{"compound": "ordered Sr₀.₇₅Ca₀.₂₅O", "space_group": "Pm3̄m, no. 221", "method": "TPSS", "mixing energy relative to SrO and CaO in the Fm3̄m structure [meV/atom]": 36.27}
{"compound": "sphalerite-type CdSe", "method": "PBEsol", "remark": "without LO-TO splitting", "top zone-centre optical mode [cm-1]": 168, "experiment": "zone-centre TO phonon 169 cm⁻¹ (zincblende, 300 K)"}
{"compound": "SnAgAu₂", "space_group": "P6̄m2, no. 187", "method": "LDA", "density of electronic states g(E) within roughly 0.2 eV on either side of the Fermi level [states/eV per atom]": 0.478, "average Fermi velocity [10⁵ m/s]": 7.866}
{"compound": "layered LiRhO2", "space_group": "R-3m", "method": "GW (G0W0@PBEsol)", "calculated direct gap Eg,dir [eV]": 2.598}
{"compound": "BN", "space_group": "Fmm2, no. 42", "method": "rev-vdW-DF2", "distance from B to its farthest first-shell neighbor [Å]": 1.450}
{"compound": "Nb₂TaWC₄", "space_group": "P4/mmm, no. 123", "method": "PBEsol", "remark": "without LO-TO splitting", "top zone-centre optical mode [cm-1]": 620}
{"compound": "Ba2N", "space_group": "R-3m", "system": "+4.5% shear strain between [11-20] and [0001]", "method": "PBEsol", "average nearest-neighbor distance [Å]": 2.703, "min. N–1NN distance [Å]": 2.703, "distance from N to its farthest first-shell neighbor [Å]": 2.706}
{"compound": "Cu₂MoTi", "space_group": "Pmmm, no. 47", "method": "revPBE", "density of electronic states g(E) within roughly 0.2 eV on either side of the Fermi level [states/eV per atom]": 1.074, "average Fermi velocity [10⁵ m/s]": 3.355}
{"compound": "Al₂RhRu", "space_group": "P4/mmm, no. 123", "system": "SL with (m, n) = (2, 2)", "method": "revPBE", "heat of formation [eV per atom]": -0.90}
{"compound": "zinc-blende BeSe", "system": "under uniaxial strain of +1.5% in the [111] direction, other dimensions fixed", "method": "GFN1-xTB (tight binding)", "strain energy per atom [meV/atom]": 2.399, "uniaxial stress (tension positive) [GPa]": 2.969}
{"compound": "CaCN₂", "space_group": "R3̄m, no. 166", "method": "HSE06@PBE", "calculated E_gap [eV]": 4.84}
{"compound": "rock-salt ScSb", "space_group": "Fm3̄m, no. 225", "system": "P = 3 GPa", "method": "r2SCAN", "resistivity ρ at 300 K [μΩ·cm]": 14.3}
{"compound": "TiAgPt2", "space_group": "P-6m2", "method": "PET-OMat-S (machine-learned potential)", "elastic stiffness constant C44 [GPa]": 37.51, "Poisson's ratio (Voigt–Reuss–Hill average)": 0.366, "longitudinal wave velocity of the polycrystalline aggregate [km/s]": 3.719, "polycrystalline transverse sound velocity [km/s]": 1.709, "ΘD (elastic) [K]": 226.5}
{"compound": "Cu", "space_group": "Fm3̄m, no. 225", "method": "PBEsol", "density of electronic states g(E) within roughly 0.2 eV on either side of the Fermi level [states/eV per atom]": 0.296, "average Fermi velocity [10⁵ m/s]": 10.97, "Voigt–Reuss–Hill shear modulus [GPa]": 59.17, "isotropic Young's modulus in the Voigt–Reuss–Hill (VRH) scheme [GPa]": 158.7, "elastic stiffness constant C12 [GPa]": 145.9, "elastic stiffness constant C44 [GPa]": 92.62, "experiment": "shear modulus 46 GPa (99.90% pure), Young's modulus 130 GPa (soft), C12 122.5 GPa (fcc, single crystal, listed beside 0 K calculations), C44 75.4 GPa (cubic, single crystal, 298 K)"}
{"compound": "rock-salt LiCl", "method": "PBEsol", "compression modulus [GPa]": 35, "experiment": "bulk modulus 29.8 GPa (rocksalt, 293 K)"}
{"compound": "Al₃Ir", "space_group": "P6₃/mmc, no. 194", "system": "(0001) plane strained biaxially by -4.5%", "method": "r2SCAN", "unit cell dimension a [Å]": 4.078, "lattice constant c [Å]": 7.861, "density [g/cm^3]": 8.013, "average nearest-neighbor distance [Å]": 2.474, "min. Al–1NN distance [Å]": 2.354, "distance from Al to its farthest first-shell neighbor [Å]": 2.708, "experiment": "unstrained Al3Ir (Na3As type, P63/mmc): c = 7.756 Å"}
{"compound": "cubic K₃Sb", "method": "WC", "remark": "doubtful", "orientationally averaged effective hole mass (harmonic average) [mₑ]": 0.442}
{"compound": "AlAg", "space_group": "I4₁/amd, no. 141", "method": "LDA", "minimum optical phonon frequency ω_min at the Γ point (imaginary modes negative) [cm-1]": 104.7}
{"compound": "Nb", "space_group": "Im3̄m, no. 229", "method": "PBE", "atomic volume [Å³/atom]": 18.1, "experiment": "volume 18.56 Å³/atom (diffraction)"}
{"compound": "GaAl2P3", "space_group": "I-4m2", "method": "LDA", "calculated direct gap Eg,dir [eV]": 1.704}
{"compound": "B2 RuZr", "space_group": "Pm3̄m, no. 221", "system": "ε_biax = +3% in the (001) plane, all other strains zero", "method": "PET-MAD-S 1.6 (machine-learned potential)", "minimum optical phonon frequency ω_min at the Γ point (imaginary modes negative) [cm-1]": 146.8}
{"compound": "B2 GaCo", "method": "r2SCAN", "density of electronic states g(E) within roughly 0.2 eV on either side of the Fermi level [states/eV per atom]": 0.527, "average Fermi velocity [10⁵ m/s]": 2.795, "Voigt–Reuss–Hill shear modulus [GPa]": 83.66, "isotropic Young's modulus in the Voigt–Reuss–Hill (VRH) scheme [GPa]": 220.6, "elastic stiffness constant C11 [GPa]": 263.3, "elastic stiffness constant C12 [GPa]": 172.2}
{"compound": "AlBaSiH", "space_group": "P3m1, no. 156", "method": "PBEsol", "compression modulus [GPa]": 53}
{"compound": "B32 ZnLi", "method": "r2SCAN", "e-ph coupling constant": 0.429, "mean free path le of conduction electrons at room temperature [nm]": 12.18}